With DFT-PBE, we obtain for trigonal MnCoPd [P3m1, #156] a volume of 13.6 Å³/atom.
Calculations on trigonal NiAuAg<sub>2</sub>In<sub>2</sub> [P3m1, #156] with DFT-PBEsol yield a volume of 17.0 Å³/atom.
With MACE-MPA-0 (machine-learned potential), we obtain for orthorhombic Mg<sub>3</sub>FeSi<sub>2</sub>O<sub>8</sub> [Pmc2<sub>1</sub>, #26] a volume of 11.0 Å³/atom.
With DFT-r2SCAN, we obtain for hexagonal La<sub>3</sub>AgGeS<sub>7</sub> [P6<sub>3</sub>, #173] (-1% isotropic strain within the (0001) plane) a volume of 23.1 Å³/atom.
With MS2, we obtain for A15 vanadium-gallium a volume of 13.3 Å³/atom.
Calculations on monoclinic Ge<sub>3</sub>Sn [P2<sub>1</sub>/m, #11] (+1.6% isotropic strain within the (001) plane) with DFT-r2SCAN yield a volume of 26.4 Å³/atom.
With r2SCAN+D4, we obtain for trigonal Se [P3221] (-0.8% biaxial strain in the (10-10) plane) a volume of 27.3 Å³/atom. Experimentally, unstrained Se (P3121) has a volume of 26.10 Å³/atom (diffraction).
Calculations on rhombohedral Bi<sub>2</sub>PbSnO<sub>6</sub> [R-3, #148] with rSCAN yield a volume of 16.3 Å³/atom.
Calculations on Nb<sub>2</sub>CAs MAX phase (+2.4% isotropic strain within the (0001) plane) with DFT-PBEsol yield a volume of 14.4 Å³/atom.
With PET-MAD-S 1.6 (machine-learned potential), we obtain for tetragonal NaPb [P4/mmm, #123] a volume of 27.7 Å³/atom. As measured, NaPb (I41/acd) has a volume of 31.04 Å³/atom (diffraction).
With DFT-PBEsol, we obtain for trigonal TiSi<sub>2</sub>C<sub>3</sub> [P3m1, #156] a volume of 11.2 Å³/atom.
With MACE-MPA-0 (machine-learned potential), we obtain for B3 aluminium antimonide (+1.5% isotropic strain within the (111) plane) a volume of 30.5 Å³/atom. As measured, unstrained AlSb (F-43m) has a volume of 28.86 Å³/atom (diffraction).
With DFT (LDA), we obtain for hexagonal vanadium(IV) carbide (VC) [P-6m2, #187] a volume of 8.8 Å³/atom. Experimentally, VC (Fm-3m) has a volume of 9.14 Å³/atom (diffraction).
With DFT-PBE, we obtain for tetragonal Ba<sub>2</sub>Ti<sub>2</sub>Fe<sub>2</sub>As<sub>4</sub>O [I4/mmm, #139] (+1.2% isotropic strain within the (001) plane) (remark: doubtful) a volume of 20.2 Å³/atom. As measured, unstrained Ba2Ti2Fe2As4O (I4/mmm) has a volume of 20.16 Å³/atom (298 K, diffraction).
With DFT-PBE, we obtain for tetragonal Y<sub>2</sub>CrB<sub>2</sub> [P4<sub>2</sub>/mnm, #136] a volume of 17.0 Å³/atom.
With DFT-PBEsol, we obtain for rhombohedral Sc<sub>3</sub>Al<sub>2</sub>N<sub>5</sub> [R-3m, #166] (+2.4% isotropic strain within the (0001) plane) a volume of 10.4 Å³/atom.